Q: What does r²SCAN give for CuAlTeSe (Cc, No. 9)?
A: The static ε_r is 9.7.

Task: estimate the r²SCAN result for FeB-type LaSi (Pnma, No. 62).
Answer: largest phonon frequency in the Brillouin zone 305 cm^-1, DOS-weighted average phonon frequency ω_av 167 cm^-1, Debye temperature θ_D from the average phonon frequency 320 K, largest phonon band gap 54 cm^-1, vibrational zero-point energy 31.0 meV atom⁻¹ and specific heat capacity at constant volume c_V (T = 298 K) 0.280 J/(g K)
As measured, LaSi (Pnma) has a Debye temperature of 317 K (ceramic, calorimetric, heat capacity).

Q: What does r2SCAN+U give for BaW2O6 (C2/m)?
A: The average Ba vibrational frequency ω_av is 88 cm^-1, the average W vibrational frequency ω_av is 175 cm^-1 and the average O vibrational frequency ω_av is 449 cm^-1.

Q: What does r2SCAN+rVV10 give for BTe (R-3m, No. 166) (at 600 K)?
A: The lattice thermal conductivity κ_L of an individual 100 nm crystallite along the a axis is 21 W/(m·K), the grain-interior phonon thermal conductivity parallel to b at 100 nm grain size is 21 W/(m·K) and the κ_L along c in a single 100 nm grain is 0.62 W/(m·K).